Computed values

ordered W₀.₅Mo₀.₅SSe (#187), biaxial ε_∥ = +3%, (0001) plane by PBE+D3(BJ) -> lowest optical phonon frequency at Γ (imaginary shown as negative) 30.39 1/cm
ordered Sn₀.₅Ge₀.₅ (#194) by PBE -> V/N 25 Å3/atom
Zn₂Fe₄Rb₂O₇ (#136) by PBE+U -> calculated E_CBM − E_VBM over the mesh k-points only (may exceed the true E_g, taken as 0 if below 0.1 eV) 1.20 eV
HfGeO₄ (#119) by PET-OMAD-S (machine-learned potential) -> V/N 12 Å3/atom [lab value: HfGeO4 (I41/a): volume 10.34 Å³/atom (diffraction)]
SnZrBa₂O₆ (#123), +2% [110] uniaxial strain, lateral dimensions fixed by PBE -> calculated energy band gap 3.1 eV [lab value: unstrained BaZr0.5Sn0.5O3 (alloy, Pm-3m): band gap 4.2 eV (UV-vis diffuse reflectance at room temperature)]
HfBa₃O₅ (#140) by LDA -> elastic modulus C33 138.4 GPa, elastic modulus C44 41.74 GPa
Ge₂TiSiN₄ (#82) by PBEsol -> formation enthalpy -0.3 eV/atom
FeSi-type CoSi, biaxial ε_∥ = +1%, (001) plane by GFN1-xTB (tight binding) -> lowest optical phonon frequency at Γ (imaginary shown as negative) 160.1 1/cm
Al₆Au₂Gd₂Si₃ (#107) by PBE+U -> maximum local spin moment 6.960 Bohr magnetons
W₂Ta₂CN (#10), under uniaxial strain of -1.5% in the [100] direction by PBEsol -> average DOS within approximately ±0.2 eV of the Fermi level 0.419 states/eV per atom, E_strain 3.011 meV/atom, applied uniaxial stress (σ > 0 for tension) -5.169 GPa
PbGe₂SnTe₅ (#156), at 1 GPa by vdW-DF -> V/N 34 Å3/atom
Mg2ZnO3 (P-6m2) by rigid-ion Morse (force field) -> V/N 11 Å3/atom
CaMgH4 (P21/m) by PBE (remark: without LO-TO splitting) -> maximum zone-center phonon frequency (no LO-TO splitting) 1403 1/cm
GaAlP2 (P3m1), -2% uniaxial strain along [11-20] by PBEsol -> V/N 20 Å3/atom
GaRhLi₂ (#216) by PBE -> average DOS within approximately ±0.2 eV of the Fermi level 0.342 states/eV per atom, avg. Fermi velocity v_F 7.607 10⁵ m/s, orientationally averaged unscreened plasma frequency 6.333 eV, orientationally averaged ρλ figure of merit 9.849 10⁻¹⁶ Ω m²
CsCl-type CsBr (#221) by PBEsol -> V/N 36 Å3/atom
Si₃As₄ (#176) by PBE -> formation enthalpy 0.2 eV/atom
lonsdaleite Ge, biaxial ε_∥ = +0.75%, (0001) plane by PBEsol -> V/N 23 Å3/atom [lab value: unstrained Ge (Fd-3m): volume 22.63 Å³/atom (diffraction)]
fcc Fe by PBE (remark: not the ground state) -> V/N 11 Å3/atom [lab value: volume 11.89 Å³/atom (diffraction)]
ordered Mg₀.₅Zn₀.₅O (#156) by SevenNet-l3i5+D3(BJ) (machine-learned potential) -> formation enthalpy -2.1 eV/atom
GeSiC2 (P63mc) by PBE -> compression modulus 192 GPa
ordered VW₀.₅Mo₀.₅S₄ (#187), -3% (0001) biaxial strain, out-of-plane dimension fixed by PBE+D3(BJ) -> average nearest-neighbor distance 2.348 Å, shortest bond length from W to its first coordination sphere 2.386 Å, maximum first-shell bond length around tungsten 2.386 Å
ScInAlN3 (P3m1) by PET-MAD-S 1.6 (machine-learned potential) -> compression modulus 218 GPa
ordered Ga₀.₇₅Al₀.₂₅N (#215), +2% (001) biaxial strain, out-of-plane dimension fixed by PET-OMat-S (machine-learned potential) -> E_strain 10.67 meV/atom, ⟨σ_∥⟩ (tension positive) 7.151 GPa
Pd₂CaAs₂ (#139), biaxial ε_∥ = -4.5%, (001) plane by PET-OMat-S (machine-learned potential) -> E_strain 25.51 meV/atom, ⟨σ_∥⟩ (tension positive) -4.565 GPa
RuRhAl2 (Fm-3m) by PET-MAD-S 1.6 (machine-learned potential) -> formation enthalpy -1.0 eV/atom
CeSrH₆ (#166), shear strain of +1.12% between the [0001] and [1-100] directions by PBEsol -> calculated energy band gap 0.0 eV
Fe₂Se₃O₉ (#176), under uniaxial strain of +1.5% in the [0001] direction by CHGNet 0.3.0 (machine-learned potential) (remark: not the ground state) -> E_strain 0.795 meV/atom, applied uniaxial stress (σ > 0 for tension) 1.089 GPa
alpha-CsSO₂F, biaxial ε_∥ = -1%, (001) plane by WC -> electron effective mass m* 3.88 m_e
layered perovskite Cs₃Sb₂Br₉, under uniaxial strain of +1% in the [1-100] direction by PBE -> cell parameter a 8.206 Å, lattice parameter c 9.927 Å, mass per unit volume 3.930 g/cc, average nearest-neighbor distance 3.043 Å, maximum first-shell bond length around cesium 4.155 Å, mean ε_trans -0.262 % [lab value: unstrained Cs3Sb2Br9 (trigonal layered halide perovskite, P-3m1): a = 7.896, c = 9.699 Å (synchrotron powder XRD)]
BiPb₃Co (#136) by PBE -> cell parameter a 11.41 Å, lattice parameter c 4.132 Å
2H-MoTe2 (P63/mmc), at 0.5 GPa by r²SCAN+rVV10 (remark: without LO-TO splitting) -> maximum zone-center phonon frequency (no LO-TO splitting) 294 1/cm [lab value: MoTe2 (P63/mmc) at ambient pressure: highest zone-centre phonon 290 cm⁻¹ (micro-Raman)]